DFT results

1. rubidium potassium hydride (RbKH2) (space group R3m, No. 160): WC calculated smallest direct gap 3.067 eV
2. V4Se3S5 (space group Cm, No. 8): r2SCAN+D3(BJ) magnetic moment 0.34 μB per atom
3. LaYAl2 intermetallic (space group Amm2, No. 38), in the LaYGa2 lattice: DFT-r2SCAN electron-phonon coupling constant λ 0.400, electrons' mean free path at 300 K 3.520 nm
4. tungsten vanadium carbide (W2VC3) (space group Cm, No. 8): PET-OMat-S (machine-learned potential) formation energy -0.22 eV per atom
5. strontium hafnium oxide (Sr2Hf3O8) (space group C2/m, No. 12), pressurized to 3 GPa: DFT-PBEsol volume 14.6 Å³ per atom
6. zirconium tantalum silicide (ZrTa3Si2) (space group Fmm2, No. 42): r2SCAN+SOC volume 16.7 Å³ per atom
7. sodium silver fluoride (NaAgF2) (space group P2_1/m, No. 11), uniaxial [100] strain of +2%: r2SCAN+D3(BJ) (remark: without LO-TO splitting) highest zone-center phonon 322 cm⁻¹
8. HfScB4 (space group P6/mmm), 1 + 1 superlattice: PET-OMAD-S (machine-learned potential) bulk modulus 200 GPa
9. sodium tantalum bismuth oxide (Na2TaBiO6) (space group R3, No. 146), +1.6% isotropic strain within the (0001) plane: DFT-HSE06 calculated band gap 2.55 eV
10. BaCa2SeO6 (space group R-3, No. 148), +2% isotropic strain within the (0001) plane: DFT-r2SCAN volume 14.7 Å³ per atom
11. PtCu2Al intermetallic (space group F-43m, No. 216): DFT-HSE06 lowest optical phonon at the zone centre (negative if imaginary) 128.4 cm⁻¹
12. InGa3S4Te2 (space group P1): SCAN+rVV10 calculated band gap 1.82 eV
13. indium magnesium fluoride (InMgF3) (space group Pm-3m, No. 221): vdW-DF-cx (remark: without LO-TO splitting) highest zone-center phonon 435 cm⁻¹
14. Cd5ZnS5Se (space group P3m1, No. 156): PET-MAD-S 1.6 (machine-learned potential) shear modulus (Hill average) 16.92 GPa, Young's modulus (Hill average) 46.45 GPa, elastic constant C11 83.88 GPa, elastic constant C12 50.80 GPa, elastic constant C13 44.69 GPa, elastic constant C33 97.94 GPa
15. PtPdAg4 (space group Pmmm): DFT-PBEsol lowest optical phonon at the zone centre (negative if imaginary) 51.58 cm⁻¹
16. cesium erbium sulfide (CsErS2) (space group R-3m, No. 166), +2.4% isotropic strain within the (0001) plane: DFT-PBEsol lattice constant a 4.136 Å, lattice constant c 23.20 Å, density 5.281 g/cm³, mean distance to the nearest neighbour 2.929 Å, shortest distance from Cs to its first shell of neighbours 3.454 Å, longest distance from Cs to its first shell of neighbours 3.454 Å; vs experimental value: unstrained CsErS2 (R-3m): a = 4.039, c = 24.017 Å